Calculated properties

crystal	symmetry	system	expt.	theory	remark	result
ZnAl7Th4	No. 20	pair in the middle configuration	-	r2SCAN+SOC	-	density of states within about 0.4 eV of the Fermi level 0.730 states/eV per atom
GaAlIn3N2As3	No. 8	-	-	LAK	doubtful: it includes the strain energy of another functional's geometry	energy of mixing from In3Al2N2As3 and In3Ga2N2As3 in the Cm structure -20.10 meV/atom
HgPbSeTe	No. 186	isolated sheet, 1L	-	PBE+D3(BJ)	-	cleavage energy 0.33 J/m²
Ag2MgSiS4	No. 82	neutral Si(S), simulation box of 32 atoms	-	PBEsol	-	mean outward shift of the defect site's first shell of neighbours 0.056 Å; largest shift of a host atom 0.188 Å
Na4TiSnO6	C2	-	-	HSE06	doubtful: it includes the strain energy of another functional's geometry	energy of mixing from Na2TiO3 and Na2SnO3 in the C2/c structure 21.95 meV/atom
Ge2SSe3	C2	As substituting for Se (site 1 of 2), 16.7% As	-	r²SCAN	-	net spin moment of the cell 1 μB; largest spin moment on one atom 0.336 μB
vanadium(V) oxide arsenate	No. 2	-	-	MACE-MPA-0+D3(BJ) (machine-learned potential)	doubtful: it relaxed to a cell whose proportions differ from the given one's by over 8%	lowest optical phonon at the zone centre (negative if imaginary) 87.90 cm⁻¹
TiS2	P-3m1	-	volume = 18.96 Å³/atom (diffraction)	PBE+D3(BJ)	-	volume 17.9 Å³ per atom
ZnSrPF	-	(100)-oriented film, approximately 8 Å thick, with Cd on the outermost Zn sites	-	HSE06@PBE	-	computed smallest direct gap 1.091 eV
Al3ScO6	No. 146	-	-	PBEsol	-	shear modulus (Hill average) 119.7 GPa; Young's modulus (Hill average) 303.6 GPa; elastic constant C11 410.1 GPa; elastic constant C12 171.3 GPa; elastic constant C13 115.1 GPa; elastic constant C33 356.6 GPa
AlAg (11-20)	No. 187	7.4 Å thin film	-	PBE+D3(BJ)	-	work function 4.19 eV
palladium monosilicide	No. 198	Sn(Si), 1 in every 16 substituted	-	r2SCAN+rVV10	doubtful: it includes the strain energy of another functional's geometry	substitution energy 0.16 eV
AlInPSb (11-20)	No. 160	8.6 Å thin film	-	PBE+D3(BJ)	-	electron affinity 3.92 eV
In8AuPd	No. 21	-	-	LDA	doubtful: it includes the strain energy of another functional's geometry	energy of mixing from AuIn4 and PdIn4 in the Ccce structure -0.794 meV/atom
CSi2	No. 156	neutral V(C) (site 2 of 2), simulation box of 24 atoms	-	LDA	-	density of states within about 0.4 eV of the Fermi level 0.300 states/eV per atom
Ta2O5	C2/m	(001) surface, 6.9 Å film	-	HSE06@PBE	-	ionization potential 7.63 eV
rhombohedral cadmium metastannate (11-20)	-	8.2 Å thin film	-	PBEsol	-	electron affinity 5.68 eV
NbTaP2 (11-20)	No. 187	5.0 Å thin film	-	r²SCAN	-	work function 4.42 eV
WSTe	No. 156	-	-	PBE+D3(BJ)	-	density of states within about 0.4 eV of the Fermi level 0.070 states/eV per atom
SnGeS4	No. 88	isolated sheet, N = 2 layers	-	LDA	-	cleavage energy 0.23 J/m²
Cd2BeSSe2	No. 44	-	-	PBEsol	-	mean electron effective mass 0.13 electron masses
HfGe3Si2N8	Pm	-	-	PBE	-	lattice constant a 8.105 Å; lattice constant b 3.098 Å; lattice constant c 8.108 Å; density 5.270 g/cm³; mean distance to the nearest neighbour 1.814 Å; β of the conventional cell 119.1 °
W2S3Se	No. 8	isolated sheet, N = 2 layers	-	HSE06@PBE	doubtful	electron affinity 4.05 eV
IrZr2	No. 140	Cu(Ir), 1 in every 8 substituted	-	r²SCAN	-	lattice constant a 6.526 Å; lattice constant c 5.673 Å; mean distance from the doped site to its 10 nearest neighbours 2.806 Å; change in volume per atom -1.341 %
GaBSb2	No. 115	-	-	r²SCAN	-	lattice constant a 3.998 Å; lattice constant c 5.808 Å
AlGa2AsSb2	No. 44	-	-	PBEsol	doubtful: the gap is so narrow that the bands may be inverted	hole mass (harmonic mean over directions) 0.058 m_e
Ga5PAs2Sb2 (11-20)	No. 160	4.1 Å thin film	-	PBEsol	-	ionization potential 5.11 eV
Ga4Te2SeS	P3m1	neutral S-on-Te antisite (site 2 of 2), 32-atom cell	-	HSE06@PBE	-	computed widest gap near the Fermi level 0.873 eV; computed gap between filled and empty levels 0.873 eV
wurtzite indium(III) antimonide (10-10)	-	4.0 Å thin film	-	PBE	doubtful: it includes the strain energy of another functional's geometry	surface energy 0.30 J/m²
Bi2Sb2Se3STe2	Pm	-	-	PBE+D3(BJ)	-	computed smallest direct gap 0.541 eV
TiGeO4	Cmmm	(010) surface, 6.4 Å film	-	PBE	-	electron affinity 6.30 eV
Ti4CN3	P4/mmm	O substituting for N (site 2 of 2), 1 in 12	-	MACE-MPA-0 (machine-learned potential)	-	substitution energy -1.69 eV